* rhombohedral indium zinc sulfide: HSE06 computed band gap E_g 1.10 eV; vs observed: band gap = 2.86 eV (300 K, direct, allowed, optical)
* rhombohedral sodium bismuthate(V) (R3c, no. 161): r²SCAN computed band gap E_g 0.79 eV; vs observed: NaBiO3 (R-3): band gap = 2.62 eV
* tetragonal Ca4SbPO (I4mm, no. 107): HSE06 computed band gap E_g 1.86 eV
* tetragonal scandium arsenate (I41/a, no. 88): HSE06 computed band gap E_g 5.59 eV
* monoclinic SrMgTe2 (P21/c, no. 14): HSE06 computed band gap E_g 2.71 eV
* rhombohedral ordered LuAs0.25P0.75 (R-3m, no. 166): r²SCAN computed band gap E_g 0.00 eV
* tetragonal Sr2Ag2NiO2Se2 (I4/mmm, no. 139): r²SCAN computed band gap E_g 0.66 eV
* trigonal KNbV2O8 (P-3m1, no. 164): r2SCAN+rVV10 computed band gap E_g 2.66 eV
* rhombohedral NaLi2AlH6 (R3, no. 146): r²SCAN computed band gap E_g 3.90 eV
* 1T-Lu2CCl2 (P-3m1): r2SCAN+rVV10 computed band gap E_g 1.12 eV
* orthorhombic RbK5S3 (Imm2, no. 44): HSE06 computed band gap E_g 3.20 eV
* ScPtSn (P-62m): PBE computed band gap E_g 0.00 eV
* monoclinic La2CrVO6 (C2/m, no. 12): r2SCAN+U computed band gap E_g 0.91 eV
* monoclinic Zn3Se3·8H2O (P21, no. 4): r2SCAN+rVV10 computed band gap E_g 2.18 eV
* trigonal Mg(CN)2 (P-3m1, no. 164): r²SCAN computed band gap E_g 4.28 eV
* tetragonal Rb2ZnSiO4 (I-4, no. 82): r2SCANh computed band gap E_g 5.26 eV
* orthorhombic zirconium(IV) chloride (Pca21, no. 29): r2SCAN+rVV10 computed band gap E_g 3.98 eV
* double perovskite Cs2CuSbCl6: HSEsol computed band gap E_g 1.67 eV; vs observed: Cs2CuSbCl6 (double perovskite, Fm-3m): optical gap = 1.5 eV (film, 298 K, direct, UV-Vis Tauc plot)
* monoclinic LiCuNbBr7 (C2/m, no. 12): HSE06 computed band gap E_g 1.12 eV
* trigonal Li2V2O5(SO4) (P-3, no. 147), no spin: r2SCAN+U computed band gap E_g 0.11 eV
* cubic Mn8Ni6Ge3 (Pm-3m, no. 221): r²SCAN computed band gap E_g 0.00 eV
* rhombohedral Mn2FeGaO6 (R3, no. 146): r2SCAN+U computed band gap E_g 1.14 eV
* monoclinic KSbS2 (Pc, no. 7): HSE06+D3 computed band gap E_g 2.03 eV; vs observed: KSbS2 (C2/c): band gap = 1.67 eV (polycrystal, 300 K, database entry flagged as not calculated)
* monoclinic Li2B11C3 (Pm, no. 6): r²SCAN computed band gap E_g 0.00 eV
* Cs3Li2F5 (I213): HSE06 computed band gap E_g 7.71 eV
* cubic Ba2MgF6 (Fm-3m, no. 225): GW (G0W0@r2SCAN) computed band gap E_g 10.93 eV
* Li5CSe2 (I4/m): HSE06 computed band gap E_g 4.12 eV
* RbK2GaBi2 (Ibam): r2SCAN+rVV10 computed band gap E_g 0.31 eV
* rhombohedral CsBaBr3 (R3c, no. 161): HSEsol computed band gap E_g 5.66 eV
* orthorhombic LuCmO3 (Pnma, no. 62): HSE06 computed band gap E_g 5.37 eV
* tetragonal yttrium oxytelluride (I4/mmm, no. 139): HSE06 computed band gap E_g 1.64 eV
* cubic perovskite potassium trifluoroberyllate: HSE06 computed band gap E_g 10.37 eV